DFT results

We ran DFT (r2SCAN) on Hg5Se2Te3 in R3m (+0.75% uniaxial strain along [1-100]) (remark: without LO-TO splitting) and found that its highest optical phonon frequency at Γ is 166 cm⁻¹. Experimentally, unstrained SiO2 (P42/mnm) has a highest zone-centre phonon of 966.2 cm⁻¹ (Raman). We ran DFT (PBEsol) on beta-cristobalite SiO2 in I-42d (-1% uniaxial strain along [110]) (remark: without LO-TO splitting) and found that its highest optical phonon frequency at Γ is 1106 cm⁻¹. When LiScSn2O6 in R3 (+1.2% uniaxial strain along [0001]) is calculated with hybrid DFT (HSE06) (remark: without LO-TO splitting), the highest optical phonon frequency at Γ is 712 cm⁻¹. When Ag2HgGeS4 in I-42m, No. 121 is calculated with hybrid DFT (HSE06) (remark: without LO-TO splitting), the highest optical phonon frequency at Γ is 381 cm⁻¹. When GaAl2BAs4 in P3m1, No. 156 is calculated with DFT (PBEsol) (remark: without LO-TO splitting), the highest optical phonon frequency at Γ is 606 cm⁻¹. When calcium dioxide in Cmcm, No. 63 (biaxial ε_∥ = +3%, (001) plane) is calculated with DFT (PBEsol) (remark: without LO-TO splitting), the highest optical phonon frequency at Γ is 878 cm⁻¹. When Cs2NaInI4 in P2/m, No. 10 is calculated with DFT (PBEsol) (remark: without LO-TO splitting), the highest optical phonon frequency at Γ is 109 cm⁻¹. We ran DFT (PBEsol) on InGa2As3 in I-4m2, No. 119 (remark: without LO-TO splitting) and found that its highest optical phonon frequency at Γ is 251 cm⁻¹. We ran DFT (PBEsol) on lithium aluminum iodide in I-4, No. 82 (biaxial ε_∥ = -0.5%, (100) plane) (remark: without LO-TO splitting) and found that its highest optical phonon frequency at Γ is 335 cm⁻¹. We ran PET-OMat-S (machine-learned potential) on CdHg4Se3Te2 in Imm2, No. 44 (remark: without LO-TO splitting) and found that its highest optical phonon frequency at Γ is 156 cm⁻¹. When FeNi2Te4 in C2/m, No. 12 (biaxial ε_∥ = +1%, (001) plane) is calculated with CHGNet 0.3.0 (machine-learned potential) (remark: without LO-TO splitting), the highest optical phonon frequency at Γ is 205 cm⁻¹. We ran hybrid DFT (HSE06) on LaPd2GeSi in I4mm, No. 107 (with the lattice vectors of LaCu2GeSi) (remark: without LO-TO splitting) and found that its highest optical phonon frequency at Γ is 351 cm⁻¹. When AlHf4N4 in I4/m (on the lattice of ScHf4N4) is calculated with DFT (r2SCAN) (remark: without LO-TO splitting), the highest optical phonon frequency at Γ is 507 cm⁻¹. When Zn5Ag in P4/mmm, No. 123 is calculated with HISS (remark: without LO-TO splitting), the highest optical phonon frequency at Γ is 174 cm⁻¹. When CdZn3Se3Te in R3m, No. 160 is calculated with DFT (r2SCAN) (remark: without LO-TO splitting), the highest optical phonon frequency at Γ is 234 cm⁻¹. When Ti2NbZn3 in P4/mmm is calculated with DFT (PBEsol) (remark: without LO-TO splitting), the highest optical phonon frequency at Γ is 257 cm⁻¹.